First-principles data

GGA-PBEsol run on CaH2 (Fm-3m, cubic) finished: average volume per atom = 12.9 Å³ per atom; vs observed: CaH2 (Pnma): volume 11.98 Å³/atom (diffraction)